Calculated properties

Task: estimate the vdW-DF3-opt2 result for Ni3Cu2Ge [Cmmm, No. 65].
Answer: volume 11 Å³ per atom

Task: estimate the PBEsol result for V3AgCu [I4mm, No. 107].
Answer: volume 13 Å³ per atom

Q: What does r2SCAN give for SrIn5 [P6/mmm, No. 191]?
A: The volume is 28 Å³ per atom.

Q: What does PBEsol give for Ti2IrSi3 [P4/mmm, No. 123]?
A: The volume is 14 Å³ per atom.

Q: What does rigid-ion Morse (force field) give for Ni2ZrTiO6 [R3, No. 146]?
A: The volume is 11 Å³ per atom.

When unstrained InN (P63mc) is measured, the volume is 15.39 Å³/atom (diffraction).
Task: estimate the GFN1-xTB (tight binding) result for InN [F-43m] (-1.2% uniaxial strain along [111]).
Answer: volume 17 Å³ per atom

Q: What does SevenNet-l3i5 (machine-learned potential) give for SnB2TiO6 [R-3, No. 148]?
A: The volume is 11 Å³ per atom.

Task: estimate the LDA result for 1T-SiTe2 [P-3m1, No. 164] ((0001) biaxial strain, ε = +2.4%).
Answer: volume 25 Å³ per atom

Task: estimate the HSE06 result for Ag2GaAl2 [P-3m1, No. 164].
Answer: volume 18 Å³ per atom

Task: estimate the SevenNet-0 (machine-learned potential) result for Cu2AuBiSe4 [I-42m, No. 121].
Answer: volume 25 Å³ per atom

Measurements on Ga2O3 (C2/m) at ambient pressure find a volume of 10.44 Å³/atom (273 K, diffraction).
Q: What does PBEsol give for beta-Ga2O3 [C2/m, No. 12] (P = 15 GPa)?
A: The volume is 10 Å³ per atom.

As measured, AgInSe2 (I-42d) has a volume of 27.27 Å³/atom (diffraction).
Task: estimate the r2SCAN result for AgInSe2 [C2/m, No. 12].
Answer: volume 23 Å³ per atom

Task: estimate the PBEsol result for CaSe3 [Pc].
Answer: volume 25 Å³ per atom

Q: What does PET-MAD-S 1.6 (machine-learned potential) give for Mg4RhPd2Au [R-3m, No. 166] (-1% [0001] uniaxial strain)?
A: The volume is 16 Å³ per atom.

Q: What does PBEsol give for Mg2ScPb [P4/mmm]?
A: The volume is 22 Å³ per atom.

Task: estimate the PET-OMAD-S (machine-learned potential) result for AuGeAs [P3m1].
Answer: volume 19 Å³ per atom

Task: estimate the OFR2 result for MgSn5 [P-62m, No. 189].
Answer: volume 25 Å³ per atom

Q: What does LDA give for Mg2CdO3 [P-3m1, No. 164]?
A: The volume is 10 Å³ per atom.

When CoSbS (Pmn21) is measured, the volume is 17.15 Å³/atom (diffraction).
Task: estimate the GAM result for costibite CoSbS [Pmn2_1, No. 31].
Answer: volume 18 Å³ per atom

Task: estimate the r2SCAN result for ordered In0.8Al0.2Sb [I-4m2, No. 119].
Answer: volume 34 Å³ per atom

Task: estimate the rVV10 result for LuH2Br [R-3m, No. 166].
Answer: volume 15 Å³ per atom

Q: What does r²SCAN+SOC give for Sr2OIBr [Ima2, No. 46] ((100) biaxial strain, ε = -0.75%)?
A: The volume is 30 Å³ per atom.

Task: estimate the HSE12 result for Ag2ZnSnS2Se2 [Fmm2].
Answer: volume 25 Å³ per atom

Task: estimate the r2SCAN result for ordered Cd0.25Zn0.75Se [P-4m2, No. 115] ((110) biaxial strain, ε = +0.75%).
Answer: volume 24 Å³ per atom